Calculated properties

r²SCAN+rVV10 run on La5Te7 (space group P-1) finished: volume = 39.2 Å³ per atom
DFT-r2SCAN run on Zn5SeS4 (space group I-4) finished: volume = 20.2 Å³ per atom
r²SCAN+rVV10 run on CuHg2BTe4 (space group I-4) finished: volume = 27.3 Å³ per atom
DFT-r2SCAN run on Cu2CdSiTeS3 (space group Cm) finished: volume = 21.1 Å³ per atom
DFT-r2SCAN run on CuGeAsSe (space group Pmn21) finished: volume = 21.8 Å³ per atom
vdW-DF-cx run on Sn2Sb2Te5 (space group P-3m1) finished: volume = 31.6 Å³ per atom
r²SCAN+rVV10 run on Mg4Pt2GaSi (space group P-6m2) finished: volume = 17.1 Å³ per atom
r²SCAN+rVV10 run on InSb3Te6 (space group P21/m) finished: volume = 34.1 Å³ per atom
DFT-r2SCAN run on InB3O6 (space group C2) finished: volume = 12.0 Å³ per atom
DFT-r2SCAN run on Hf36In18CN18 (space group Cm), without spin polarization finished: volume = 16.7 Å³ per atom
DFT-r2SCAN run on Y2Ir2Cu (space group Immm) finished: volume = 19.5 Å³ per atom
r²SCAN+rVV10 run on YZrBi (space group I4/mmm) finished: volume = 26.3 Å³ per atom
r²SCAN+rVV10 run on Sc3Si5 (space group P-62m) finished: volume = 16.6 Å³ per atom
r²SCAN+rVV10 run on CoSn3Ge8Te12 (space group P1) finished: volume = 28.0 Å³ per atom
DFT-r2SCAN run on Ni7PdSi8 (space group P-1) finished: volume = 12.3 Å³ per atom
DFT-r2SCAN run on marcasite lithium superoxide finished: volume = 8.9 Å³ per atom; vs experiment: volume = 9.61 Å³/atom (diffraction)